BeGePAs(11-20) (R3m), 7.5 Å film by LDA -> theoretical energy band gap 0.3 eV
In6SbAs2P3 (P31m), lead at the indium position (next to 1 As and 3 P), 5.56% Pb by r2SCAN+rVV10 (remark: doubtful) -> cell spin magnetic moment 0.500 μ_B, maximum local spin moment 0.061 μ_B
Ge2BiSbTe5 (Cm) by HSE06 (remark: doubtful: the k-points may have missed a band edge, or a crossing of bands) -> theoretical energy band gap 0.4 eV
Ge4S2SeTe (Pm) by MS2 -> electron effective mass 0.33 m_0
wurtzite GaAs(10-10), 3.5 Å film by PBE -> ionisation energy 5.2 eV [lab value: GaAs (F-43m): ionisation energy = 5.56 eV]
LaSiGeNbO8 (I-4m2) by BLYP -> volume 13 Å^3/atom
TaTiSi4 (F222) by PBEsol -> unit cell dimension a 4.781 Å, b 8.244 Å, c-axis lattice parameter 8.563 Å
Al2InScN4(11-20) (P3m1), 8.3 Å film by PET-OMat-S+D3(BJ) (machine-learned potential) -> specific surface energy 1.8 J m⁻²
Pb2SSe (P4/nmm), (100) surface, 6.4 Å film by PBEsol -> theoretical energy band gap 0.5 eV [lab value: bulk PbS0.5Se0.5 (alloy, Fm-3m): band gap = 0.33 eV (300 K)]
ilmenite NbLiO3, neutral niobium on the lithium site, 40-atom cell by WC -> cell spin magnetic moment 1.97 μ_B, maximum local spin moment 0.636 μ_B
trigonal Bi2Pt (P31m), indium at the bismuth position (site 2 of 3), 1 in 18 by PBEsol -> unit cell dimension a 6.594 Å, c-axis lattice parameter 6.061 Å, average nearest-neighbor distance at the 3-coordinate dopant site 2.766 Å, change in cell volume per atom -0.498 %
cuprostibite (Cu2Sb), germanium at the antimony position, 1 in 8 by PBEsol -> substitution energy E_sub 0.2 eV
Cd3Hg3Se2Te4 (P1), neutral Se vacancy (site 1 of 2), 24-atom cell by PBEsol -> average outward displacement of the defect's nearest neighbors -0.044 Å, greatest distance moved by any host atom 1.557 Å
ScInAlN3 (P3m1), (11-20) surface, 6.2 Å film by PBEsol -> mean NN distance 2.016 Å, slab thickness between the outermost nuclei 4.869 Å, separation of the closest pair of atoms 1.908 Å
4H-Ge(10-10), 10.4 Å film, hydrogen-capped by r2SCAN+D3(BJ) (remark: doubtful: it includes the strain energy of another functional's geometry) -> surface energy γ relative to the bulk crystal and gas-phase H2 0.414 J m⁻²
CoBr2Cl (Cmcm) by GW (G₀W₀@PBE) -> theoretical energy band gap 1.3 eV
ZrGeSb (P4/nmm), neutral missing germanium atom, 24-atom cell by PBEsol -> average outward displacement of the defect's nearest neighbors -0.005 Å, greatest distance moved by any host atom 0.040 Å
GeCr2SiSe6, neutral missing chromium atom in a sheet, 30-atom cell by r2SCAN+rVV10 (remark: doubtful: the moment doesn't fit the electron count, so bands are partly filled on this k-mesh) -> cell spin magnetic moment 12.96 μ_B, maximum local spin moment 2.947 μ_B
zabuyelite (Li2CO3) (C2/c) by HSE06@PBE -> theoretical energy band gap 7.2 eV [lab value: optical gap = 7.5 eV (roughly, between 7.1 and 7.6 eV by the onset's assumed shape, at 295 K, by reflection electron energy loss spectroscopy)]
WIrO4 (Cmmm), (010) surface, 13.4 Å film by r²SCAN -> WF 4.8 eV
AlRu (P2_13) by LDA -> unit cell dimension a 4.754 Å, calculated density 7.916 g cm⁻³, mean NN distance 2.432 Å, separation of the closest pair of atoms 2.432 Å [lab value: AlRu (B2, Pm-3m): density = 7.95 g/cm³]
TiSi3O8 (P3m1) by r²SCAN -> volume 19 Å^3/atom
WMo3S4Se4 (R3m), atomically thin sheet, 2 layers by r²SCAN (remark: doubtful) -> ionisation energy 4.7 eV
GaIn3Se3S (Cm), atomically thin sheet, 2 layers by r2SCAN+D3(BJ) -> cleavage energy Ecl 0.3 J m⁻²